DFT results

* YCrS3 (space group Pnma, no. 62): r2SCAN (remark: the magnetic order is undecided) net magnetic moment 0.6 μB/atom
* Be2SeS (space group P-4m2): HSE06 calculated least direct gap 3.61 eV, calculated band gap with spin-orbit coupling 3.28 eV
* GaSbTe (space group R-3m, no. 166): r²SCAN+rVV10 volume 32 Å³/atom
* behoite (beryllium hydroxide): HSE06 calculated least direct gap 7.23 eV
* KHgI3 (space group Pna21): r²SCAN+rVV10 shear modulus 4 GPa, Young's modulus 11 GPa
* MnSb2S4 (space group R-3m, no. 166): r²SCAN+rVV10 volume 22 Å³/atom; vs experiment: MnSb2S4 (Pnma): volume = 22.45 Å³/atom (diffraction)
* KTlRe2O8(1 1 0) surface (space group P-1, no. 2): r2SCAN surface energy 0.2 J/m2
* Ti2CTe2 (space group R-3m, no. 166): optB86b-vdW formation energy -0.7 eV/atom
* β-RhBi2: r²SCAN with the coupling to phonons Sommerfeld coefficient γ in r2SCAN 1.24 mJ/(mol K²)
* dibasic lead sulfate (Pb3O2(SO4)) (space group P21/m, no. 11), (0 1 1) face: r2SCAN surface energy 0.3 J/m2
* Fe4CoNi (space group P3m1, no. 156): r2SCAN bulk modulus 188 GPa
* PrIr2Si2 (space group Pnma), (001) surface: r2SCAN surface energy 1.5 J/m2